DFT results

## MgCu2-type YFe2
LDA results
volume: 14.4 A^3/atom

## NbPt3 [P2_1/m]
BEEF-vdW, with its ensemble's spread results
formation energy per atom: -0.64 eV/atom

## fluorite CdF2 [Fm-3m]
MS2 results
remark: without LO-TO splitting
top zone-centre optical mode: 307 cm-1
experiment: highest zone-centre phonon 315 cm⁻¹ (300 K, Raman scattering)

## ErCl3 [C2/m]
PBE0 results
remark: 4f levels left out
calculated direct band gap: 7.46 eV

## antifluorite Li2S [Fm-3m]
PET-OMATPES (a learned potential that was trained on r²SCAN), at its own relaxed structure and not DFT's results
volume: 15.2 A^3/atom
experiment: volume 15.62 Å³/atom (diffraction)

## rutile MgF2, structure from r2SCAN relaxation
r²SCAN with independent particles and HSE06's gap, at 589 nm results
refractive index n: 1.38
n_max − n_min: 0.0129
experiment: refractive index 1.39 (at 500 nm, wavelength approximate), size of the birefringence 0.012 (single crystal, green light, optically positive)

## GdPt [Pnma]
RPBE results
lattice parameter a: 7.269 Å
b: 4.563 Å
cell parameter along the c axis: 5.697 Å
experiment: a = 7.164, b = 4.458, c = 5.574 Å (diffraction, on the paper's own axes)

## AuTeI [P2_1/c]
rev-vdW-DF2 results
lattice parameter a: 7.190 Å
b: 7.672 Å
cell parameter along the c axis: 7.404 Å
β angle: 105.64 °
experiment: a = 7.313, b = 7.624, c = 7.255 Å (crystal structure determination, on the paper's own axes)

## CoPS3 [C2/m]
vdW-DF3-opt2 results
lattice parameter a: 5.807 Å
b: 10.004 Å
cell parameter along the c axis: 6.234 Å
β angle: 107.75 °
experiment: a = 5.895, b = 10.19 Å (monoclinic layered, single crystal, 160 K, single-crystal neutron diffraction, on the paper's own axes)

## hcp Gd
HSEsol results
stiffness matrix element C33: 80.1 GPa
stiffness matrix element C44: 26.6 GPa
stiffness matrix element C66: 27.7 GPa
experiment: C33 71.2 GPa (hexagonal, single crystal, 298 K), C44 20.7 GPa (hcp, single crystal, 298 K)

## fluorite-type AuIn2
r²SCAN0 results
Debye temperature TD: 188 K
experiment: Debye temperature 187 K (CaF2 type, calorimetric, extrapolated to 0 K)

## hcp Zr
vdW-DF2 results
lattice parameter a: 3.287 Å
cell parameter along the c axis: 5.259 Å
experiment: a = 3.23, c = 5.15 Å (hcp, polycrystal, 97.6% purity, textured)

## La4InSbS9 [P4_12_12], structure from r2SCAN relaxation
CAM-B3LYP results
calculated direct band gap: 6.00 eV
experiment: optical gap 2.07 eV

## TiOCl [Pmmn]
BEEF-vdW results
volume: 18.1 A^3/atom
experiment: volume 17.06 Å³/atom (diffraction)

## CdI2-type GeI2 [P-3m1]
LAK results
volume: 38.9 A^3/atom
experiment: GeI2 (P-6m2): volume 32.94 Å³/atom (diffraction)

## rock-salt RbI [Fm-3m]
HSEsol results
isotropic modulus of rigidity: 5.48 GPa
aggregate Young's modulus: 14.2 GPa
isotropic Poisson ratio ν: 0.290
stiffness matrix element C11: 27.7 GPa
stiffness matrix element C12: 3.0 GPa
stiffness matrix element C13: 3.0 GPa
experiment: shear modulus 5.03 GPa, Young's modulus 13.04 GPa (NaCl structure, polycrystal, 298 K, Voigt-Reuss-Hill average of single-crystal constants, from single-crystal elastic constants), Poisson's ratio 0.303 (rock salt, 298 K, Hill average of measured single-crystal constants, ultrasonic pulse), C11 25.8 GPa (on a single crystal), C12 3.7 GPa (295 K)